We ran evGW0@r²SCAN on CdInGaSnAs4 [I-4] and found that its calculated band gap is 0.49 eV.
We ran HSE06 on AlSbO4 [P2_1/c] and found that its calculated band gap is 3.81 eV.
When Pt3PdFe4 [I4/mmm] is calculated with LDA, the calculated band gap is 0.00 eV.
When Al3N2As [P6_3mc] (on the lattice of Ga3N2As) is calculated with HSE06, the calculated band gap is 0.00 eV.
We ran GW (G₀W₀@HSE06) on LiTe [P-1] and found that its calculated band gap is 1.07 eV.
When MgAuCa2 [P4/mmm] (on the lattice of Ca2AuAg) is calculated with HSE06, the calculated band gap is 0.00 eV.
When 3R-WS2 [R3m] (+2.4% uniaxial strain along [1-100], other dimensions held) is calculated with SCAN+rVV10, the calculated band gap is 1.01 eV. Experimentally, unstrained WS2 (3R, R3m) has an optical gap of 2.07 eV.
We ran SG4 on BaHOBr [P63mc] and found that its calculated band gap is 4.58 eV.
We ran HSE06 on wurtzite BeO and found that its calculated band gap is 9.53 eV. As measured, it has a band gap of 10.6 eV (wurtzite).
We ran r²SCAN+rVV10 on CdPdRhSc [F-43m] (on the lattice of ScRhNiCd) and found that its calculated band gap is 0.00 eV.
We ran LDA (VWN) on Ti2ZrB2 [I4/mmm] and found that its calculated band gap is 0.00 eV.
When B2NSb [R3m] is calculated with r²SCAN+rVV10, the calculated band gap is 0.00 eV.